Simulation summary

Task: estimate the r2SCAN+rVV10, against HSE06's band edges result for the hydrogen interstitial in tetragonal AgBe2AlTe4 (I-42m, #121).
Answer: donor transition level below the conduction band minimum 1.76 eV, acceptor ionisation energy (E$_A$ − E$_V$) 0.66 eV, trap depth of the deepest defect level, relative to the nearest band edge 0.66 eV and formation energy of H_i⁺ at the VBM 1.24 eV

Task: estimate the r²SCAN result for the (110) face of NiIrP$_6$ (nickel iridium phosphide) (Pmmn, #59).
Answer: surface energy σ 1.26 J m⁻²

Task: estimate the r2SCAN+rVV10 result for the (100) surface of Li3TaTe4 (P-43m).
Answer: surface energy σ 0.27 J m⁻²

Q: What does r²SCAN give for CuTe (copper monotelluride) (R$\bar{3}$m, #166)?
A: The volume per atom is 23.9 Å³ per atom.
In the lab, CuTe (Pmmn) shows a volume of 21.37 Å³/atom (diffraction).

Q: What does HSE06 give for CaAl2Si2-type BaCd$_2$As$_2$?
A: The calculated minimum direct band gap is 0.98 eV.
As measured, it has a band gap of 0.4 eV (CaAl2Si2-type trigonal, ceramic, four-probe electrical resistivity versus temperature).

Q: What does r²SCAN give for Ba$_3$Ti$_{14}$N$_{21}$ (barium titanium nitride) (R3, #146)?
A: The calculated band gap is 0.00 eV.

Task: estimate the r²SCAN result for Fe$_5$Te$_4$ (iron telluride) (I4/m, #87).
Answer: magnetic moment per atom 0.00 μB/atom

Task: estimate the r²SCAN result for TiV2Tc3 (P-3m1).
Answer: average formation energy E$_f$ for a vacancy set 3.08 eV

Task: estimate the HSE06 result for Ag$_5$Pd$_2$In$_5$(SO$_4$)$_{12}$ (P2/m, #10).
Answer: ΔH$_f$ -1.28 eV atom⁻¹

Q: What does r2SCAN+D4 give for Bi2ZnO4 (Ccce)?
A: The calculated minimum direct band gap is 1.81 eV.

Task: estimate the DD-r2SCANH with spin-orbit coupling result for tetragonal tungsten trioxide (P4/ncc, #130).
Answer: E$_g$^dir − E$_g$ (DD-r2SCANH) 0.00 eV

Task: estimate the r²SCAN result for AuTh2Nb3O12 (C2/c).
Answer: crystallographic density D$_x$ 7.74 g/cm3, energy relative to the most stable decomposition products 95 meV per atom and cohesion energy 6.82 eV atom⁻¹

Task: estimate the G0W0 with spin-orbit coupling result for Ag$_2$Hg$_2$SiSe$_2$S$_3$ (C2, #5).
Answer: calculated band gap 1.35 eV

Task: estimate the r²SCAN result for the (100) face of Al$_2$O$_3$ (alumina) (C2/c, #15).
Answer: surface energy σ 1.64 J m⁻²
When Al2O3 (phase not stated) is measured, the mean surface energy is 0.905 J/m² (polycrystal).

Task: estimate the r2SCAN+rVV10 result for CsInB2N2 (P-6m2) (remark: the magnetic order is undecided).
Answer: largest local moment 0.09 Bohr magnetons, magnetisation μ$_{0M}$ 0.00 T and absolute spin polarisation at the Fermi level 13 %

Task: estimate the r²SCAN result for LaRuH5 (Immm).
Answer: magnetic moment per atom 0.00 μB/atom

Q: What does r²SCAN give for the (10$\bar{1}$0) face of Ti$_3$Cr$_2$Ge$_3$ (titanium chromium germanide) (P6$_3$/mcm, #193)?
A: The surface energy σ is 1.56 J m⁻².

Task: estimate the r²SCAN result for the (001) surface of Fe3PtB2 (P-1).
Answer: r²SCAN adsorption energy of O -0.46 eV

Task: estimate the r²SCAN result for the (30$\bar{3}$1) face of Ni$_3$Si (trinickel silicide) (P6$_3$/mmc, #194) (without spin polarization).
Answer: surface energy σ 2.23 J m⁻²

Task: estimate the r²SCAN result for the (100) face of CoRuSiP (Pmn2$_1$, #31) (without spin polarization).
Answer: surface energy σ 2.12 J m⁻²

Q: What does r²SCAN give for the (110) face of intermetallic Ti$_2$ReBe (P4/mmm, #123)?
A: The E$_{vac}$ − E$_F$ is 4.71 eV.

Q: What does r²SCAN give for LiCu$_5$As$_2$Se$_8$ (P$\bar{4}$, #81)?
A: The ΔH$_f$ is -0.29 eV atom⁻¹.

Task: estimate the r²SCAN result for Ta$_3$C$_2$As$_2$ (R$\bar{3}$m, #166).
Answer: crystallographic density D$_x$ 11.89 g/cm3, energy relative to the most stable decomposition products 165 meV per atom, cohesion energy 6.86 eV atom⁻¹ and DOS at E$_F$ 0.63 per eV per atom

Q: What does r2SCAN+U, Reuss's bound at 300 K give for brunogeierite (iron orthogermanate)?
A: The bulk modulus at 300 K (Reuss average, r2SCAN+U) is 179.7 GPa.
In experiments on it, the bulk modulus is 196 GPa.